Computed values

When FeMnSi8 [#65] is calculated with SevenNet-0 (machine-learned potential) (remark: without LO-TO splitting), the highest phonon wavenumber at q = 0 (without LO–TO splitting) is 386 cm-1.

When Pb2CdS3 [Immm] (+4.5% biaxial strain in the (001) plane) is calculated with r2SCAN, the volume is 26 Å^3/atom.

When IrGd [#194] is calculated with PET-OMat-S (machine-learned potential), the bulk modulus K is 104 GPa.

We ran PBEsol on Mn2CoFe3 [#123] (at 5 GPa) (remark: doubtful: the average over energy may be far from the value at the Fermi level itself, and can even change the other way) and found that its electronic DOS in a window of about ±0.2 eV centered on the Fermi energy is 1.232 states/eV per atom.

When Au8Zr3Hf [#71] is calculated with PET-OMAD-S (machine-learned potential), the volume is 18 Å^3/atom.

We ran MACE-MPA-0 (machine-learned potential) on CaCoAlSi2 [I-4m2] and found that its bulk modulus K is 110 GPa.

We ran HSE03 on Rh4NiRuAl6 [I4/mmm] and found that its volume is 13 Å^3/atom.

We ran LDA on CaAuAg [Imma] and found that its electronic DOS in a window of about ±0.2 eV centered on the Fermi energy is 0.599 states/eV per atom.

When CdSnPAs [R3m] is calculated with r2SCAN, the lattice constant a is 4.255 Å, the c-axis lattice parameter is 20.79 Å, the crystallographic density D_x is 5.152 g/cm³ and the mean nearest-neighbour (NN) spacing is 2.534 Å.

We ran WC on cubic ReO3 (+0.5% uniaxial strain along [111]) and found that its volume is 13 Å^3/atom. Experiment gives unstrained ReO3 (Pm-3m) a volume of 13.02 Å³/atom (diffraction).

When NdHI2 [#194] (on the lattice of LaHI2) is calculated with rVV10 (remark: doubtful: the run may have ended in a false, metastable or unconverged electronic or spin state), the max. atomic spin moment m_s is 2.980 Bohr magnetons.

We ran PBEsol on RhW [#51] and found that its crystallographic density D_x is 16.46 g/cm³, its mean nearest-neighbour (NN) spacing is 2.697 Å, its lattice constant a is 4.412 Å, its lattice parameter b is 2.735 Å, its c-axis lattice parameter is 4.793 Å and its mean distance d_avg of the 12 nearest atoms from the W site is 2.735 Å.

When Sn2Ru [#140] (+1% biaxial strain in the (110) plane) is calculated with HISS, the electronic DOS in a window of about ±0.2 eV centered on the Fermi energy is 0.426 states/eV per atom, the strain-induced change in total energy is 3.231 meV/atom and the average in-plane stress (σ_xx + σ_yy)/2 (tensile > 0) is 2.745 GPa.

We ran LDA on Ga2Al2P3As [P3m1] and found that its formation enthalpy is -0.5 eV atom⁻¹.

When GaAl4N5 [R3m] is calculated with PET-OMat-S (machine-learned potential), the lowest zone-centre optic mode frequency (negative when imaginary) is 111.9 cm-1, the mean κ_lat (T = 300 K) is 120.5 W/(m·K), the lattice thermal conductivity perpendicular to the c axis at room temperature is 152.5 W/(m·K) and the mean κ_lat of the monoisotopic crystal at room temperature is 124.7 W/(m·K).

We ran PBEsol on Al3InSb4 [#25] (-1.6% uniaxial strain along [100]) and found that its volume is 30 Å^3/atom.

We ran RPA@r2SCAN on CsIBr2 [#166] and found that its formation enthalpy is -1.3 eV atom⁻¹.

We ran HSE06+D3 on ZrSSe [#11] (+1.5% biaxial strain in the (100) plane, other dimensions held) (remark: without LO-TO splitting) and found that its highest phonon wavenumber at q = 0 (without LO–TO splitting) is 312 cm-1.

We ran optB86b-vdW on BaCoCu2O4 [P4/mmm] (on the lattice of SrCoCu2O4) and found that its electronic DOS in a window of about ±0.2 eV centered on the Fermi energy is 0.692 states/eV per atom, its spin polarisation of the electronic states near the Fermi level is -76.37 % and its max. atomic spin moment m_s is 1.352 Bohr magnetons.

When CdZn2HgTe4 [#6] is calculated with r2SCAN-L (remark: doubtful: it includes the strain energy of another functional's geometry), the ΔE_mix vs. Pmm2 HgZn3Te4 and Pmm2 HgCd3Te4 is 2.764 meV/atom.

When AgBTe2 [#122] is calculated with SevenNet-l3i5 (machine-learned potential), the volume is 25 Å^3/atom.

When La2MgO2 [I4/mmm] is calculated with HSE06, the volume is 24 Å^3/atom.

When Sc4HgAs4Se [#160] (+3% uniaxial strain along [11-20], other dimensions held) is calculated with PBEsol, the strain-induced change in total energy is 5.300 meV/atom and the applied uniaxial stress (σ > 0 for tension) is 2.015 GPa.

We ran PET-OMAD-S (machine-learned potential) on Zn4Hg3S7 [#119] and found that its lowest zone-centre optic mode frequency (negative when imaginary) is 25.88 cm-1, its mean κ_lat (T = 300 K) is 3.248 W/(m·K), its lattice thermal conductivity perpendicular to the c axis at room temperature is 4.062 W/(m·K) and its mean κ_lat of the monoisotopic crystal at room temperature is 3.318 W/(m·K).

When SrGaSb [P3m1] is calculated with revTPSS, the volume is 29 Å^3/atom.

We ran r2SCAN on Al2InNP2 [#156] (at 16 GPa) and found that its ΔV/V_0 is -11.55 %.

We ran r2SCAN on Ga4N2PAs [R3m] and found that its formation enthalpy is -0.2 eV atom⁻¹.

We ran MACE-MPA-0 (machine-learned potential) on ZnBa2O2BrCl [#8] and found that its bulk modulus K is 32 GPa.

We ran PBEsol on In3AlN3As [Pm] and found that its lowest zone-centre optic mode frequency (negative when imaginary) is 60.23 cm-1.

We ran RPA@r2SCAN on GaAlO2Cl2 [#25] and found that its formation enthalpy is -2.2 eV atom⁻¹.

We ran vdW-DF3-opt1 on Se [#63] and found that its lowest zone-centre optic mode frequency (negative when imaginary) is 30.27 cm-1.

When Au3Hf2Mg [#123] is calculated with HSE06 (remark: without LO-TO splitting), the highest phonon wavenumber at q = 0 (without LO–TO splitting) is 227 cm-1.